Computed values

Al$_3$IrWTi in Amm2, #38 was studied in SevenNet-0 (machine-learned potential), where its volume equals 15 Å^3/atom. anatase TiO$_2$ in I4$_1$/amd, #141 (+0.75% uniaxial strain along [100]) was studied in GFN1-xTB (tight binding), where its volume equals 10 Å^3/atom. Experimentally, unstrained TiO2 (I41/amd) has a volume of 11.35 Å³/atom (298 K, diffraction). CuNaF$_2$ in R$\bar{3}$m, #166 was studied in mBEEF, where its volume equals 14 Å^3/atom. Sr2GeSe4 in Ama2 was studied in PET-OMAD-S (machine-learned potential), where its volume equals 28 Å^3/atom. Experimentally, it has a volume of 28.70 Å³/atom (diffraction). Fe2CoMn3 in P2/m was studied in LDA (remark: not the ground state; doubtful), where its volume equals 10 Å^3/atom. Within revTPSS, ZnSiO$_3$ in Amm2, #38 is found to have a volume of 13 Å^3/atom. Measurements on ZnSiO3 (C2/c) find a volume of 11.05 Å³/atom (diffraction). Within PBEsol, Al$_9$Sc$_2$Zr in P$\bar{3}$m1, #164 is found to have a volume of 17 Å^3/atom. Within PBEsol, In$_2$CoSr in Cmcm, #63 is found to have a volume of 23 Å^3/atom. WO$_2$ in Fm$\bar{3}$m, #225 was studied in PET-MAD-S 1.6 (machine-learned potential), where its volume equals 10 Å^3/atom. Experiment gives WO2 (P21/c) a volume of 11.09 Å³/atom (diffraction). Within PBEsol, WRbCs$_2$F$_6$ in Fm$\bar{3}$m, #225 is found to have a volume of 20 Å^3/atom. Within PBEsol, ordered Cd$_{0.5}$Hg$_{0.5}$Se in Cm, #8 (+0.75% biaxial strain in the (001) plane) is found to have a volume of 29 Å^3/atom. Within r2SCAN+D3(BJ), Bi$_2$SrO$_4$ in R$\bar{3}$m, #166 (+4.5% uniaxial strain along [11-20]) (remark: doubtful: this method may have relaxed the cell to another structure than the given one) is found to have a volume of 19 Å^3/atom. Within WC, Ag2In in C2/c is found to have a volume of 19 Å^3/atom. Within r2SCAN+SOC, NbTiMo4 in P3m1 is found to have a volume of 16 Å^3/atom. Within MS2, TiHf$_4$Sc in Amm2, #38 is found to have a volume of 21 Å^3/atom. Within vdW-DF2, AuTi$_4$C$_2$Sb in P$\bar{6}$m2, #187 is found to have a volume of 16 Å^3/atom. Within PBEsol, ZnHg$_2$Mg$_3$S$_6$ in P3m1, #156 is found to have a volume of 23 Å^3/atom. Ga$_3$BSb$_4$ in P$\bar{4}$m2, #115 was studied in r2SCAN+D3(BJ), where its volume equals 26 Å^3/atom. Within r2SCAN, B2 GaCo in Pm$\bar{3}$m, #221 is found to have a volume of 12 Å^3/atom. Experiment gives it a volume of 11.92 Å³/atom (diffraction). In3AlAs2Sb2 in P3m1 (-1% uniaxial strain along [0001]) was studied in PET-OMAD-S (machine-learned potential), where its volume equals 30 Å^3/atom. alpha-AlAsO$_4$ (-0.75% biaxial strain in the (0001) plane) was studied in HSE06, where its volume equals 14 Å^3/atom. Experiment gives unstrained AlAsO4 (P3121) a volume of 13.68 Å³/atom (diffraction). Ta$_2$Mg$_4$O$_9$ in P6$_3$/m, #176 was studied in r2SCAN, where its volume equals 11 Å^3/atom. In experiments on Ta2Mg4O9 (P-3c1), the volume is 10.82 Å³/atom (diffraction). Within HSE06, NiPt$_2$Zr in P4/mmm, #123 is found to have a volume of 15 Å^3/atom. CdZnZrSc in I4/mmm, #139 was studied in PET-MAD-S 1.6 (machine-learned potential), where its volume equals 20 Å^3/atom. AlNiRuTi in F$\bar{4}$3m, #216 was studied in HSE06, where its volume equals 13 Å^3/atom. CuCs$_2$Fr$_2$Br$_3$ in Cmmm, #65 was studied in r2SCAN, where its volume equals 51 Å^3/atom. Within r2SCAN, Be$_2$HgS$_2$Te in P3m1, #156 is found to have a volume of 21 Å^3/atom. Within SevenNet-l3i5 (machine-learned potential), AuPtRuV in Pmmm, #47 is found to have a volume of 15 Å^3/atom. Within HISS, ZnRh$_2$Cu in I$\bar{4}$m2, #119 is found to have a volume of 13 Å^3/atom. AuLuSi in P6$_3$/mmc, #194 was studied in WC, where its volume equals 19 Å^3/atom. When AuLuSi (P-6m2) is measured, the volume is 18.79 Å³/atom (diffraction). VNa$_3$S$_3$Se in R3m, #160 was studied in r2SCAN+SOC, where its volume equals 40 Å^3/atom. Within r2SCAN, FeB-type MnB in Pnma (-1% biaxial strain in the (100) plane) is found to have a volume of 8 Å^3/atom. Experimentally, unstrained MnB (Pnma) has a volume of 8.59 Å³/atom (300 K, diffraction).